Formula	Symmetry	Case	measured	Functional	Remark	Result
Ni$_2$RuTaO$_6$	R3	-	-	PET-OMat-S (machine-learned potential)	-	bulk modulus B$_0$ 191 GPa
magnesium nitride chloride (Mg$_2$NCl)	R-3m	-	-	LDA	-	electron effective mass 0.24 m0
W$_8$Pt	I4/mmm	-	-	PBEsol	-	E$_{form}$ 0.10 eV per atom
Pb$_2$CdCl$_6$	P-31m	-	-	r2SCAN+rVV10	-	reciprocal of the direction-averaged inverse hole effective mass 1.001 m0
Zr$_{12}$Al$_5$GaN$_6$	P-62m	-	-	r²SCAN	-	E$_{form}$ -1.24 eV per atom
LiHfRhGe	F-43m	-	-	r²SCAN	-	E$_{form}$ -0.77 eV per atom
Cs$_2$CrOBr$_5$	I4mm	-	-	BEEF-vdW	doubtful: it includes the strain energy of another functional's geometry	E$_{form}$ -1.46 eV per atom
Sc$_3$RuRh$_2$Ga$_3$	P-62m	-	-	PBEsol	doubtful	average DOS within approximately ±0.2 eV of the Fermi level 0.745 states/eV per atom
HgCdZnSe$_3$	Imm2	-	-	PBEsol	-	VRH shear modulus G 17.83 GPa; VRH-averaged elastic modulus E 48.35 GPa; polycrystalline Poisson's ratio ν (Hill average) 0.355; isotropic aggregate V$_P$ 3.512 km/s; S-wave velocity of the polycrystalline material 1.663 km/s; Debye temperature (elastic) 187.1 K
YLuZn$_2$P$_2$O$_2$	P2/m	-	-	MACE-MPA-0+D3(BJ) (machine-learned potential)	-	volume per atom 16.0 Å³/atom
Ba$_2$TiSnO$_6$	Pmm2	-	-	HSE06	-	unit-cell edge length a 4.051 Å; cell parameter along the b axis 8.054 Å; lattice parameter c 4.122 Å; ρ$_{calc}$ 6.634 g/cm3; average nearest-neighbor distance ⟨d$_{NN}$⟩ 2.125 Å
LiRu2P	Cmcm	-	-	MACE-MPA-0 (machine-learned potential)	doubtful: it relaxed to a cell whose proportions differ from the given one's by over 8%	bulk modulus B$_0$ 166 GPa
Au$_3$Cu$_3$Ga$_2$	Pmmm	-	-	PBEsol	-	Debye temperature (elastic) 186.8 K
Cu2Sb-type manganese aluminum germanide	P4/nmm	-	volume = 15.15 Å³/atom (diffraction)	PBEsol	-	volume per atom 14.4 Å³/atom
Mn$_2$Fe$_3$Ni$_2$	I4mm	-3% (110) biaxial strain	-	PBEsol+DMFT	-	largest long-lived d-shell local moment in the paramagnetic state 1.230 μ_B; largest instantaneous d-shell magnetic moment 2.216 μ_B; ratio of the quasiparticle effective mass to the band mass 2.080
YNiIn$_5$	P4/mmm	-	-	r²SCAN	-	ρ$_{calc}$ 7.662 g/cm3; average nearest-neighbor distance ⟨d$_{NN}$⟩ 2.859 Å; unit-cell edge length a 4.581 Å; lattice parameter c 7.454 Å; average nearest-neighbor distance at the 8-coordinate Ni site 2.712 Å